DFT results

1. inverse spinel Cd2SnO4 (Imma): SevenNet-l3i5 (machine-learned potential) atomic volume 14.7 Å^3/atom; vs measured: Cd2SnO4 (Pbam): volume 12.51 Å³/atom (diffraction)
2. Al4C2Sn (R3m), at 4 GPa: LDA atomic volume 14.5 Å^3/atom
3. hexagonal SiGe2 (P-6m2, No. 187): PET-MAD-S 1.6 (machine-learned potential) atomic volume 21.9 Å^3/atom
4. triclinic NaH2P3O9 (P-1, No. 2): PBEsol atomic volume 10.2 Å^3/atom
5. rhombohedral Ce2BaSnO6 (R3, No. 146): r2SCAN atomic volume 17.3 Å^3/atom
6. fluorite-type purple plague: PBE atomic volume 18.5 Å^3/atom; vs measured: volume 18.00 Å³/atom (diffraction)
7. cubic Nb4C3N (Pm-3m, No. 221): PBEsol atomic volume 10.9 Å^3/atom
8. CuScSn2O6 (Pmm2): MACE-MPA-0 (machine-learned potential) atomic volume 12.7 Å^3/atom
9. AuNiSn2 (P-6m2), -3.6% biaxial strain in the (0001) plane: AM05 atomic volume 18.9 Å^3/atom
10. HfPtSi (Pnma): SevenNet-l3i5 (machine-learned potential) atomic volume 16.3 Å^3/atom; vs measured: volume 15.91 Å³/atom (diffraction)
11. Hf2TaGeO8 (Pmm2), at 1.5 GPa: MACE-MPA-0 (machine-learned potential) atomic volume 10.9 Å^3/atom
12. m-Ni4B3: PBEsol atomic volume 8.3 Å^3/atom; vs measured: volume 8.52 Å³/atom (diffraction)
13. orthorhombic ordered Mo0.25W0.75S2 (Imm2, No. 44), (010) plane strained biaxially by -3%: GFN1-xTB (tight binding) atomic volume 16.3 Å^3/atom
14. tetragonal Cs5Fe3O6 (I-42d, No. 122): PBE+U atomic volume 24.1 Å^3/atom
15. hexagonal ordered Hf0.5Ti0.5Ni3 (P-6m2, No. 187): MACE-MPA-0 (machine-learned potential) atomic volume 12.4 Å^3/atom
16. zincblende manganese arsenide: PET-OMat-S (machine-learned potential) atomic volume 22.9 Å^3/atom; vs measured: MnAs (Pnma): volume 16.73 Å³/atom (diffraction)
17. rhombohedral CdHgAsI (R3m, No. 160), (0001) plane strained biaxially by -1%: PBE atomic volume 37.0 Å^3/atom
18. trigonal ordered In0.5Ga0.5Sb (P3m1, No. 156): PBE+D3(BJ) atomic volume 32.3 Å^3/atom
19. monoclinic Ga2Al2SiO8 (Cm, No. 8), (001) plane strained biaxially by +0.75%: r2SCAN atomic volume 10.1 Å^3/atom
20. ScAlO3 (I4/mcm): PBE atomic volume 9.6 Å^3/atom; vs measured: ScAlO3 (Pnma): volume 9.30 Å³/atom (diffraction)
21. rhombohedral ZrNb (R-3m, No. 166): PBE atomic volume 20.7 Å^3/atom
22. ilmenite-type MgSnO3 (R-3): PBE atomic volume 11.7 Å^3/atom
23. tetragonal MoSiAs (P4/nmm, No. 129): r2SCAN atomic volume 15.4 Å^3/atom
24. orthorhombic CoNi3Si8 (Cmmm, No. 65), (001) plane strained biaxially by -0.5%: MACE-MPA-0 (machine-learned potential) atomic volume 13.2 Å^3/atom
25. monoclinic Co2Ni3Cu2 (Cm, No. 8), under uniaxial strain of -1.6% in the [001] direction: PBEsol atomic volume 10.6 Å^3/atom
26. trigonal Y2LuScO6 (P3m1, No. 156), (0001) plane strained biaxially by -0.75%: SevenNet-0 (machine-learned potential) atomic volume 12.9 Å^3/atom
27. InB3N4 (P-43m): PET-OMat-S (machine-learned potential) atomic volume 8.2 Å^3/atom
28. rhombohedral Na6ZnGa2 (R-3m, No. 166): PET-MAD-S 1.6 (machine-learned potential) atomic volume 26.2 Å^3/atom
29. monoclinic ordered Mg0.5Zn0.5O (C2/m, No. 12), under uniaxial strain of +3% in the [010] direction: r2SCAN atomic volume 9.7 Å^3/atom
30. tetragonal PbCdS2 (I4/mcm, No. 140), 6 GPa: SevenNet-0 (machine-learned potential) atomic volume 21.3 Å^3/atom
31. trigonal Cd3HgSe2Te2 (P3m1, No. 156): SevenNet-l3i5+D3(BJ) (machine-learned potential) atomic volume 31.8 Å^3/atom
32. cubic Fe7Ni (Im-3m, No. 229), (111) plane strained biaxially by -1.6%: CHGNet 0.3.0 (machine-learned potential) atomic volume 11.3 Å^3/atom